DFT results

DFT-r2SCAN run on rhombohedral Al4Pd2Mn (R-3m) (remark: doubtful) finished: average volume per atom = 15.4 Å3/atom
rev-vdW-DF2 run on monoclinic MgGeO3 (P21/m), at p = 2 GPa finished: average volume per atom = 11.8 Å3/atom [measured: MgGeO3 (C2/c) at ambient pressure: volume 10.88 Å³/atom (293 K, diffraction)]